CsGdZnTe3 [No. 63] by DFT (r2SCAN) => volume 38 Å³/atom; vs measured: volume 35.98 Å³/atom (153 K, diffraction)
chalcopyrite TlCuSe2 by AM05 => volume 25 Å³/atom; vs measured: volume 24.81 Å³/atom (diffraction)